DFT results

hybrid DFT (HSE06) gives CdInAsS (space group No. 160) a calculated direct band gap of 0.87 eV and a calculated energy gap including spin-orbit interaction of 0.74 eV. hybrid DFT (HSE06) gives Na2HfTeO6 (space group R-3) a calculated direct band gap of 5.08 eV, a ρ_calc of 6.27 g/cc and a formation energy with respect to competing phases of -21 meV per atom. hybrid DFT (HSE06) gives Lu2CCl2 (space group R-3m) a calculated direct band gap of 1.85 eV. hybrid DFT (HSE06) gives Ag2HgSnTe2Se2 (space group No. 5) a calculated direct band gap of 0.45 eV and a calculated energy gap including spin-orbit interaction of 0.28 eV. hybrid DFT (HSE06) gives cubic antiperovskite Sr3BiN a calculated direct band gap of 0.92 eV and a calculated energy gap including spin-orbit interaction of 0.58 eV. When Sr3BiN (Pm-3m) is measured, the band gap is 0.89 eV (powder, diffuse reflectance) and the optical gap is 0.89 eV (at an unstated temperature, by diffuse reflectance, on a powder). hybrid DFT (HSE06) predicts that GeSeS (space group P21/c) has a calculated direct band gap of 3.06 eV and a calculated energy gap including spin-orbit interaction of 2.82 eV. hybrid DFT (HSE06) predicts that Sb2TeS2 (space group No. 160) has a calculated direct band gap of 0.93 eV. r2SCAN+U gives CoAs2O6 (space group No. 162) a calculated direct band gap of 3.25 eV. hybrid DFT (HSE06) gives CaGeN2 (space group I-42d) a calculated direct band gap of 4.00 eV. hybrid DFT (HSE06) predicts that La3AgSiS7 (space group P63) has a calculated direct band gap of 2.91 eV and a calculated energy gap including spin-orbit interaction of 2.75 eV. hybrid DFT (HSE06) predicts that Na3LiGa4Se6 (space group No. 12) has a calculated direct band gap of 2.23 eV and a calculated energy gap including spin-orbit interaction of 2.19 eV. hybrid DFT (HSE06) gives AgCuZnSnTe4 (space group No. 82) a calculated direct band gap of 0.43 eV. hybrid DFT (HSE06) gives K3P (space group No. 194) a calculated direct band gap of 0.96 eV. hybrid DFT (HSE06) gives BeGeAsP (space group No. 24) a calculated direct band gap of 1.74 eV, a ρ_calc of 4.20 g/cc and a formation energy with respect to competing phases of 8 meV per atom. hybrid DFT (HSE06) predicts that Cu2MgGeTe4 (space group I-42m) has a calculated direct band gap of 0.95 eV and a calculated energy gap including spin-orbit interaction of 0.67 eV. HSEsol predicts that Ca3Ti2O7 (space group Cmc21) has a calculated direct band gap of 4.11 eV, a ρ_calc of 3.93 g/cc and a formation energy with respect to competing phases of 7 meV per atom. When it is measured, the band gap is 3.94 eV (single crystal, 300 K, optical absorption) and the density is 3.75 g/cm³ (annealed at 1200 C).